* tetragonal MoHfO4(110) slab (I4_1/amd, tetragonal), 7.0 Å thick film: PBEsol (remark: doubtful: two programs disagree under PBEsol) maximum local spin moment 1.276 μ_B
* rhombohedral lanthanum gallate, Mo_{Ga} center, 1 of 8 replaced: r2SCAN (remark: doubtful) maximum local spin moment 1.776 μ_B
* Na5PuO6 (C2/m), neutral Pu-on-Na antisite (site 2 of 3), 36-atom cell: PBEsol (remark: doubtful) maximum local spin moment 3.161 μ_B
* VPt2SSe5, sheet: PBEsol maximum local spin moment 1.013 μ_B
* orthorhombic CrSeI (Pmmn, orthorhombic), 2D sheet, 2-layer stack: HSE06 maximum local spin moment 3.137 μ_B
* ErZn, (110) film, about 7 Å thick, with Lu for the outermost Er: r2SCAN maximum local spin moment 2.828 μ_B
* monoclinic NiMg2Br6 (C2/m, monoclinic): rVV10 maximum local spin moment 1.421 μ_B
* monoclinic TaTiO4(001) slab (P2/c, monoclinic), 10.0 Å thick film: v2-sregTM maximum local spin moment 0.873 μ_B
* tetragonal MnAg2SiS4 (I-42m, tetragonal): LDA+U+SOC maximum local spin moment 4.500 μ_B, largest magnitude of the atomic orbital moment μ_L 0.004 μ_B
* tetragonal NiBa2N2(001) slab (I4/mmm, tetragonal), 18.9 Å thick film: BEEF-vdW maximum local spin moment 0.941 μ_B
* tetragonal CuC4N6 (P4_2/mnm, tetragonal): r²SCAN+rVV10 maximum local spin moment 0.709 μ_B, median of the energy distribution of optical transitions 6.799 eV; vs experiment: CuC4N6 (Pnnm): ordered moment = 1.05 μB (powder, for Cu)
* monoclinic PtMnSe2S2 (P2/m, monoclinic): HSE06 (remark: not the ground state) maximum local spin moment 3.639 μ_B